We ran rSCAN on SiGe in Imm2 and found that its computed band gap is 0.20 eV. Experimentally, Si0.5Ge0.5 (alloy, amorphous) has an optical gap of 1.43 eV (film, hydrogenated a-Si,Ge:H, about 50 at.% Ge, magnetron sputtered, Tauc plot).
We ran PET-OMAD-S (machine-learned potential) on ZnO in #216 (P = 6 GPa) (remark: without LO-TO splitting) and found that its top optical phonon is 412 cm-1. Experiment gives ZnO (P63mc) at ambient pressure a highest zone-centre phonon of 551.7 cm⁻¹ (single crystal, 10 K, inelastic neutron scattering).
When Ag₃OI in #221 is calculated with DFT (PBEsol), the density of states within about 0.2 eV of the Fermi level is 0.275 states/eV per atom, the shear modulus (Hill average) is 3.16 GPa, the Young's modulus (Hill average) is 9.37 GPa, the elastic constant C11 is 90.89 GPa, the elastic constant C12 is 73.00 GPa and the elastic constant C44 is 1.30 GPa.
We ran DFT (PBEsol) on breithauptite (NiSb) in P63/mmc and found that its density of states within about 0.2 eV of the Fermi level is 0.503 states/eV per atom, its mean Fermi velocity is 6.211 10⁵ m/s, its shear modulus (Hill average) is 56.45 GPa, its Young's modulus (Hill average) is 147.8 GPa, its elastic constant C11 is 196.0 GPa and its elastic constant C12 is 105.4 GPa.
When AgGa in #187 is calculated with DFT (PBE) (remark: doubtful), the density of states within about 0.2 eV of the Fermi level is 0.245 states/eV per atom.
We ran DFT (PBEsol) on InAlNSb in R3m and found that its phonon-limited resistivity at 300 K is 42.1 μΩ cm.
When tetragonal LiInO₂ is calculated with DFT (PBEsol), the lowest optical phonon at the zone centre (negative if imaginary) is 125.7 cm⁻¹.
When BeCl₂ in #152 is calculated with DFT (PBEsol), the shear modulus (Hill average) is 14.34 GPa, the Young's modulus (Hill average) is 35.31 GPa, the elastic constant C11 is 31.29 GPa, the elastic constant C12 is 12.89 GPa and the elastic constant C13 is 12.87 GPa.
We ran DFT (PBEsol) on B1 TiC (+2.4% equibiaxial strain in (001)) and found that its resistivity times mean free path, ρλ (in the basal plane) is 23.60 10⁻¹⁶ Ω m², its resistivity times mean free path, ρλ (along c) is 25.34 10⁻¹⁶ Ω m², its energy relative to the unstrained cell is 20.25 meV/atom and its mean in-plane stress, positive in tension is 13.01 GPa.
We ran DFT (PBEsol) on NaMgAs in #129 (+1% equibiaxial strain in (001)) and found that its computed smallest direct gap is 0.982 eV.
When AgZnP in F-43m is calculated with r2SCAN meta-GGA, the density of states within about 0.2 eV of the Fermi level is 0.041 states/eV per atom.
When LiF in #225 is calculated with DFT (PBE), the bulk modulus is 69 GPa. Experimentally, LiF (Fm-3m) has a bulk modulus of 65 GPa (isothermal, static compression).
When SrMg2Sb2 in P-3m1 (-1% biaxial strain in the (0001) plane) is calculated with PET-OMat-S+D3(BJ) (machine-learned potential), the mean lattice thermal conductivity at 300 K is 6.946 W/(m K), the lattice thermal conductivity across the c axis at 300 K is 6.880 W/(m K), the lattice thermal conductivity along the c axis at 300 K is 7.077 W/(m K) and the mean lattice thermal conductivity at 300 K with a single isotope of each element is 7.040 W/(m K).
We ran r2SCAN+D3(BJ) on rock-salt BaTe in Fm-3m and found that its volume is 43.3 Å³/atom. When it is measured, the volume is 42.62 Å³/atom (diffraction).
When half-Heusler HfNiSi (P = 4 GPa) is calculated with DFT (PBE), the volume is 15.9 Å³/atom.
We ran DFT-LDA on ordered AlP₀.₇₅As₀.₂₅ in #160 and found that its volume is 20.6 Å³/atom.
We ran DFT-LDA on Ni3Sc2S2 in R-3m and found that its computed band gap is 0.00 eV.
When B₂PSb in #115 (P = 4 GPa) is calculated with DFT (PBEsol), the lowest optical phonon at the zone centre (negative if imaginary) is 198.6 cm⁻¹, the mean lattice thermal conductivity at 300 K is 220.5 W/(m K), the lattice thermal conductivity across the c axis at 300 K is 252.2 W/(m K), the lattice thermal conductivity along the c axis at 300 K is 157.0 W/(m K) and the mean lattice thermal conductivity at 300 K with a single isotope of each element is 290.7 W/(m K).
When TaMo₂Pt in #131 is calculated with DFT (PBEsol), the energy of formation is -0.22 eV/atom.
When sphalerite-type CdTe (+0.8% [110] uniaxial strain) is calculated with PBE+D4, the computed smallest direct gap is 0.693 eV. Experiment gives unstrained CdTe (F-43m) a band gap of 1.5 eV (bulk).
When NiAs-type NiSe is calculated with DFT (PBEsol), the volume is 14.7 Å³/atom. Experiment gives it a volume of 15.55 Å³/atom (diffraction).
When rock-salt CaO is calculated with GW (G0W0 from LDA), the computed smallest direct gap is 6.562 eV. When it is measured, the smallest direct gap is 7.08 eV (assigned to Γ though others put the least direct gap at X, at an unstated temperature).
We ran DFT (PBE) on W₃Nb₂ in #166 (keeping the W₃Mo₂ lattice) and found that its density of states within about 0.2 eV of the Fermi level is 0.455 states/eV per atom.
We ran DFT-LDA on TiAgIr₂ in #123 and found that its density of states within about 0.2 eV of the Fermi level is 0.763 states/eV per atom and its mean Fermi velocity is 3.179 10⁵ m/s.